Computed values

formula  space group  case  method  remark  result  experimental value
HfZr₂TiO₈  Cm  ε_[100] = +0.75%, uniaxial  PBE  -  lattice parameter a 11.28 Å; unit-cell edge length b 3.966 Å; unit cell dimension c 7.902 Å; theoretical density 5.399 g/cc; average nearest-neighbor distance 2.017 Å; shortest center-to-vertex distance in the O coordination polyhedron 1.922 Å  -
Mg₃MnZn₂O₆  P3m1  P3m1 ordering, 0% unlike pairs  SevenNet-0 (machine-learned potential)  -  cell volume per atom 13 Å³ per atom  -
Mg₂Y  P6₃/mmc  -  TPSS  -  average DOS within approximately ±0.2 eV of the Fermi level 0.955 states/eV per atom  -
CuFeP2O7  C2  -  MACE-MPA-0 (machine-learned potential)  -  modulus of rigidity (Hill average) 29.88 GPa; Hill Young's modulus EH 80.64 GPa; Poisson's ratio (Hill) 0.349; longitudinal sound velocity vl (polycrystalline) 5.788 km s⁻¹; transverse acoustic velocity vT in polycrystalline form 2.784 km s⁻¹; Debye temperature from elastic constants 413.0 K  -
H3Cu2O3Cl  R-3m  +1.6% biaxial strain in the (10-10) plane  r2SCAN  doubtful: the cell's symmetry or starting geometry may have kept it from a lower structure  average DOS within approximately ±0.4 eV of the Fermi level 0.410 states/eV per atom; E_strain 1.265 meV/atom; mean in-plane stress (negative in compression) 1.409 GPa  -
zinc-blende beryllia  -  biaxially strained by -0.8% in the (111) plane  r2SCAN  -  cell volume per atom 7 Å³ per atom  unstrained BeO (P63mc): volume = 6.90 Å³/atom (diffraction)
SrCaRu₂O₆  Imm2  -  LDA+U  -  magnetization M 0.2 Bohr magnetons per atom  -
ScAlN₂  P4/mmm  -  LAK  without LO-TO splitting  top zone-centre optical mode 666 cm-1  -